{"formula": "PbMn₄O₉", "sg": "C2/m", "xc": "r2SCAN+U+rVV10", "formation enthalpy [eV atom⁻¹]": -1.75}
{"formula": "NaTaSe₂", "sg": "R3m", "xc": "r2SCAN+rVV10", "K_0 [GPa]": 75}
{"formula": "Tl₂Cr₃O₁₂", "sg": "P2₁/c", "xc": "r2SCAN+U", "K_0 [GPa]": 22}
{"formula": "Ta₃W₅Mo₄", "sg": "C2/m", "case": "(40-1) slab", "xc": "PBEsol", "work function [eV]": 4.71}
{"formula": "HfRu₈Si₇", "sg": "Pm-3m", "xc": "revTPSS", "formation enthalpy [eV atom⁻¹]": -0.77}
{"formula": "Bi₂ZrO₅", "sg": "Pnma", "xc": "HSE06", "formation enthalpy [eV atom⁻¹]": -1.97}
{"formula": "GeTe", "sg": "Pnma", "case": "interstitial hydrogen atom", "xc": "the study of a defect (r2SCAN+rVV10, against HSE06's band edges)", "E_form (mid-gap Fermi level, growth conditions favoring the defect) [eV]": 1.22}
{"formula": "Ba₃NiCu₂", "sg": "Cmcm", "case": "(041) slab, spin-unpolarized", "xc": "r2SCAN", "work function [eV]": 2.35}
{"formula": "Sn", "sg": "I-43m", "lab value": "Sn (grey tin, Fd-3m): formation enthalpy -2.09 kJ/mol, or -0.0217 eV/atom (298 K, relative to white tin)", "xc": "r2SCAN+rVV10", "formation enthalpy [eV atom⁻¹]": 0.10}
{"formula": "Nb₂O₅", "sg": "Pbam", "xc": "rev-vdW-DF2", "net magnetization [μB/atom]": 0.00}
{"formula": "Ta6Au3N2", "sg": "P-31m", "case": "(0001) surface", "xc": "r2SCAN", "r2SCAN-calculated hydrogen adsorption energy ΔE_H [eV]": -0.06}
{"formula": "Ba₂BiScO₆", "sg": "Fm-3m", "xc": "r2SCAN", "K_0 [GPa]": 138}
{"formula": "HfSn₂S₆", "sg": "P-31m", "case": "(0001) slab", "xc": "r2SCAN+rVV10", "ionisation energy [eV]": 7.02}
{"formula": "SrCa₂CuZn₂Si₃", "sg": "Cmcm", "xc": "LDA", "shear modulus G [GPa]": 45, "modulus of elasticity in tension [GPa]": 111}
{"formula": "Mn₂Fe₇Si₃", "sg": "P2₁/m", "case": "(20-1) slab", "xc": "r2SCAN", "work function [eV]": 4.49}
{"formula": "Ca3Cd2As2S2", "sg": "R-3m", "case": "neutral S vacancy, S-rich", "xc": "r2SCAN+rVV10", "E_form [eV]": 5.35}
{"formula": "Ac₃AlSe₆", "sg": "Cmc2₁", "xc": "DD-r2SCANH with spin-orbit coupling", "computed bandgap energy [eV]": 3.40}
{"formula": "AgCu₃Mo₂Te₈", "sg": "C2", "xc": "HSE06", "computed smallest valence-to-conduction band separation at the same k-point [eV]": 1.07, "computed band gap including spin-orbit coupling [eV]": 0.77}
{"formula": "Zr₃₆In₁₈N₁₉", "sg": "P3m1", "xc": "r2SCAN", "K_0 [GPa]": 141}
{"formula": "LiAl₂TaO₆", "sg": "R3", "case": "(20-25) slab", "xc": "r2SCAN", "specific surface energy [J/m²]": 1.73}
{"formula": "KB₄C₂N₃", "sg": "Amm2", "xc": "r2SCAN", "net magnetization [μB/atom]": 0.00}
{"formula": "Sr₄Bi₆O₁₃", "sg": "Amm2", "xc": "a learned potential, on slabs that it relaxed and DFT didn't", "Wulff-averaged surface energy from slabs optimized by a machine learning interatomic potential without DFT relaxation [J/m²]": 0.59, "surface area share of the dominant form in the equilibrium morphology (slabs relaxed by ML potential, not DFT) [%]": 38, "flatness of the Wulff polyhedron based on surface slabs relaxed only with a machine-learned force field": 1.26, "equilibrium morphology elongation (slabs optimised with an ML potential, not with DFT)": 1.17, "sphericity Ψ of the Wulff construction from slabs optimized with a machine-learned interatomic potential and not with DFT": 0.88}
{"formula": "Ta₄TlTe₂", "sg": "I4/mmm", "xc": "r2SCAN", "V/N [Å³/atom]": 24.6}
{"formula": "La₄O₅Te", "sg": "I-4", "xc": "r2SCAN", "shear modulus G [GPa]": 37, "modulus of elasticity in tension [GPa]": 100}
{"formula": "AlAsO4", "sg": "P21/c", "lab value": "AlAsO4 (P3121): volume 13.66 Å³/atom (diffraction)", "xc": "r2SCAN+rVV10", "V/N [Å³/atom]": 8.9}
{"formula": "HfTi₂C₂As", "sg": "P6₃/mmc", "case": "rich: C", "xc": "r2SCAN", "γ (most stable face and termination, C-rich limit) [J/m²]": 1.87, "work function Φ for the most stable facet and termination at the C-rich limit [eV]": 4.30}
{"formula": "Na₃LiGa₃Ge₃O₁₂(OH)", "sg": "R3c", "xc": "r2SCAN", "mass density [g/cm3]": 3.26, "energy above the convex hull of competing phases [meV atom⁻¹]": 26, "E_coh [eV atom⁻¹]": 4.61}
{"formula": "BaPtBi", "sg": "P-6m2", "case": "(10-11) slab", "xc": "r2SCAN", "specific surface energy [J/m²]": 0.55}
{"formula": "Sc₃MgCu₈", "sg": "P3m1", "case": "(01-13) slab", "xc": "r2SCAN", "specific surface energy [J/m²]": 1.59}
{"formula": "Co₂NiIr", "sg": "Cmcm", "xc": "r2SCAN", "shear modulus G [GPa]": 110, "modulus of elasticity in tension [GPa]": 287}
{"formula": "Na₂SrBi₃ReO₁₃", "sg": "P-3", "case": "(0001) slab", "xc": "band alignment in G0W0 (on r2SCAN's bands)", "G0W0 ionization potential [eV]": 9.85, "depth of the G0W0 quasiparticle conduction band edge below the vacuum level [eV]": 6.78}
{"formula": "LaSnTaO₆", "sg": "Pna2₁", "xc": "r2SCAN", "formation enthalpy [eV atom⁻¹]": -2.96}